Q: What does r²SCAN give for monoclinic La3AgO6 (P2/m)?
A: The n(Ag 4d) per atom summed over filled states is 9.0, the barycentre of the filled part of the Ag 4d band referenced to the valence band edge E_v is -4.21 eV, the n(La 5d) per atom summed over filled states is 1.2, the barycentre of the filled part of the La 5d band referenced to the valence band edge E_v is -1.98 eV, the n(La 4f) per atom summed over filled states is 0.2 and the barycentre of the filled part of the La 4f band referenced to the valence band edge E_v is -1.06 eV.

Q: What does r²SCAN+rVV10 give for orthorhombic (H3O)HSO4 (hydronium hydrogen sulfate) (P2_12_12_1)?
A: The n(H 1s) per atom summed over filled states is 0.4, the barycentre of the filled part of the H 1s band referenced to the valence band edge E_v is -8.07 eV, the n(S 3p) per atom summed over filled states is 1.3, the barycentre of the filled part of the S 3p band referenced to the valence band edge E_v is -5.99 eV, the n(O 2p) per atom summed over filled states is 4.9 and the barycentre of the filled part of the O 2p band referenced to the valence band edge E_v is -3.27 eV.

Task: estimate the r²SCAN result for zinc-blende lanthanum mononitride.
Answer: d_NN(La–N) 2.43 Å

Q: What does r²SCAN give for trigonal Rh3Zn2Ga (P-3m1)?
A: The mean imaginary part of the interband dielectric function from 800 to 2500 nm is 14.

Task: estimate the r²SCAN result for hexagonal VMnIr6 (P-6m2).
Answer: d_NN(Mn–Ir) 2.66 Å and d_NN(V–Ir) 2.67 Å

Q: What does r²SCAN+U shifted to the HSE06 gap give for CuCrO2 (P63/mmc)?
A: The long-wavelength refractive index is 2.40, the electronic part of the relative permittivity (ε_el) is 5.74, the refractive index at 589 nm is 2.53, the birefringence Δn at long wavelengths is 0.201, the double refraction for 589 nm light is 0.257 and the reciprocal dispersive power is 14.

Task: estimate the HSE06 result for trigonal Fr3KCd2F9 (P-3m1).
Answer: computed band gap in one spin channel 6.68 eV

Q: What does r²SCAN give for HfRuRhGa (F-43m)?
A: The mean net atomic charge of Hf from Bader analysis is 1.68 e, the mean net atomic charge of Ru from Bader analysis is -0.95 e, the mean net atomic charge of Rh from Bader analysis is -1.05 e and the mean net atomic charge of Ga from Bader analysis is 0.31 e.

Task: estimate the r²SCAN result for rhombohedral Zn2Ga5 (R-3m).
Answer: reflectance at 450 nm 81 %, reflectance at 550 nm 84 %, reflectance at 633 nm 87 % and reflectance at 650 nm 87 %

Task: estimate the r²SCAN+rVV10 result for C13H15NO5S (P-1).
Answer: absolute value of eQV_zz/h at the sulfur nucleus 6.54 MHz and highest pure quadrupole resonance frequency of sulfur 3.27 MHz

Task: estimate the r²SCAN+rVV10 result for orthorhombic HgCd2Se2S (Cmc2_1).
Answer: n(Hg 5d) per atom summed over filled states 10, barycentre of the filled part of the Hg 5d band referenced to the valence band edge E_v -6.29 eV, n(Cd 4d) per atom summed over filled states 10, barycentre of the filled part of the Cd 4d band referenced to the valence band edge E_v -7.93 eV, n(Se 4p) per atom summed over filled states 5.1 and barycentre of the filled part of the Se 4p band referenced to the valence band edge E_v -2.06 eV

Task: estimate the HSE06 result for cubic InSn2Bi (Fm-3m).
Answer: computed band gap E_g 0.0 eV

Task: estimate the r²SCAN shifted to the HSE06 gap result for CuZn2F6 (P42/mnm).
Answer: E_onset (direct absorption, α = 1/μm) 5.16 eV, computed absorption onset relative to the band gap 0.73 eV, E_onset (direct absorption, α = 10/μm) 5.98 eV, absorption coefficient at 589 nm from direct transitions 0.00 per μm and ideal PCE at 0.5 μm absorber thickness (direct transitions only) 0.0 %

Q: What does r²SCAN give for orthorhombic Ti2AuGa (Cmmm)?
A: The average Bader volume of Ti is 11.4 Å³, the average Bader volume of Au is 23.4 Å³ and the average Bader volume of Ga is 19.1 Å³.

Q: What does r²SCAN give for Er2ReC2 (Pnma)?
A: The shear modulus G is 84.4 GPa, the Young's modulus of elasticity is 210 GPa, the Poisson's coefficient ν is 0.24, the theoretical density is 11.3 g/cm³, the bulk modulus under hydrostatic loading is 137 GPa and the universal elastic anisotropy index is 0.30.

Task: estimate the HSE06 result for triclinic C9H14Cl4 (P-1).
Answer: computed band gap E_g 6.0 eV

Q: What does r²SCAN give for BaCu2Se3 (P21/m)?
A: The real part of the dielectric constant at a wavelength of 633 nm is 2.7 and the imaginary part of the dielectric constant at a wavelength of 633 nm is 5.0.

Q: What does r²SCAN give for rhombohedral Rh3InSnSe2 (R-3m)?
A: The n(Rh 4d) per atom summed over filled states is 8.3, the Rh 4d-band center vs. E_F (occupied states) is -2.80 eV, the n(In 5s) per atom summed over filled states is 1.2, the In 5s-band center vs. E_F (occupied states) is -5.84 eV, the n(In 5p) per atom summed over filled states is 1.8 and the n(Sn 5s) per atom summed over filled states is 1.5.

Q: What does r²SCAN give for monoclinic Ca2P2S6 (P2_1/c)?
A: The V_zz at the Ca nucleus is -1.20 ×10²¹ V/m², the EFG asymmetry (Ca) is 0.50, the absolute value of eQV_zz/h at the calcium nucleus is 1.18 MHz, the highest pure quadrupole resonance frequency of calcium is 0.247 MHz, the V_zz at the P nucleus is 0.71 ×10²¹ V/m² and the EFG asymmetry (P) is 0.87.

Q: What does r²SCAN give for Ba2Au6InAl (C2/m)?
A: The absolute value of eQV_zz/h at the indium nucleus is 195 MHz, the highest pure quadrupole resonance frequency of indium is 30.9 MHz, the V_zz at the Al nucleus is 2.43 ×10²¹ V/m², the EFG asymmetry (Al) is 0.59, the absolute value of eQV_zz/h at the aluminum nucleus is 8.62 MHz and the highest pure quadrupole resonance frequency of aluminum is 2.44 MHz.

Task: estimate the r²SCAN+rVV10 result for tetragonal C4H12BrN (P4/nmm).
Answer: cell volume per atom 9 Å3/atom
As measured, C4H12BrN (P4/nmm) has a volume of 8.89 Å³/atom (150 K, diffraction).

Q: What does r²SCAN give for hexagonal NiPd5 (P-62m)?
A: The average Bader volume of Ni is 11.3 Å³ and the average Bader volume of Pd is 15.1 Å³.

Task: estimate the r²SCAN result for tetragonal Sr2Au3Zn4Ga (P-4m2).
Answer: L* (CIELAB colour) 88, a* -1, color parameter b* 0.00 and metric chroma C*_ab 1

Q: What does r²SCAN shifted to the HSE06 gap give for monoclinic Bi3(Se2O5)(SeO3)3F (P2_1)?
A: The 589 nm refractive index along an indicatrix axis inclined at 32° to a is 2.00, the refractive index along the b axis at 589 nm is 2.02 and the n (λ = 589 nm, E at 39° to c) is 2.05.

Q: What does r²SCAN+U shifted to the HSE06 gap give for orthorhombic TlBa2FeO5 (Cmc2_1)?
A: The n (E ∥ a, λ = 589 nm) is 2.25, the refractive index along the b axis at 589 nm is 2.19 and the c-axis refractive index at 589 nm is 2.15.

Task: estimate the r²SCAN result for tetragonal Ag4Au4Sn (I4/mmm).
Answer: second-order elastic constant C11 168 GPa, second-order elastic constant C12 81.5 GPa, second-order elastic constant C13 102 GPa, second-order elastic constant C33 136 GPa, second-order elastic constant C44 28.6 GPa and second-order elastic constant C66 9.3 GPa

Task: estimate the r²SCAN result for orthorhombic Mg2NbN3 (Cmc2_1).
Answer: E(VB) − E(VB−1) 0.00 eV

Q: What does r²SCAN give for SnVSe2 (P-6m2)?
A: The bare plasma frequency ω_pl is 3.87 eV, the square root of the mean-square Fermi velocity is 6.01 ×10⁵ m/s, the product of electrical resistivity ρ and carrier mean free path λ is 25.1 ×10⁻¹⁶ Ω m², the minimum plasma frequency is 1.96 eV, the ω_p,max is 4.54 eV and the resistivity–mean free path product along the best axis is 20.6 ×10⁻¹⁶ Ω m².

Q: What does r²SCAN give for orthorhombic Ca5Au6In (Immm)?
A: The energy width ΔE of the hyperbolic window is 0.00 eV and the mean imaginary part of the interband dielectric function from 800 to 2500 nm is 44.

Q: What does r²SCAN give for tetragonal Ag2CuInSe4 (I-42m)?
A: The mean net atomic charge of Ag from Bader analysis is 0.38 e, the mean net atomic charge of Cu from Bader analysis is 0.49 e, the mean net atomic charge of In from Bader analysis is 1.14 e and the mean net atomic charge of Se from Bader analysis is -0.60 e.

Task: estimate the r²SCAN+rVV10 result for C5H7CdCl2N3O3 (P-1).
Answer: second-order elastic constant C45 3.0 GPa, second-order elastic constant C46 0.9 GPa and second-order elastic constant C56 -0.5 GPa

Q: What does r²SCAN+rVV10 give for Ba6AsSe2Cl3 (C2/m)?
A: The ε_2^inter(0.5 eV) is 0.39, the ε_2^inter(0.75 eV) is 0.29, the ε_2^inter(1 eV) is 0.22, the ε_2^inter(1.25 eV) is 0.17, the ε_2^inter(1.5 eV) is 0.16 and the ε_2^inter(2 eV) is 0.18.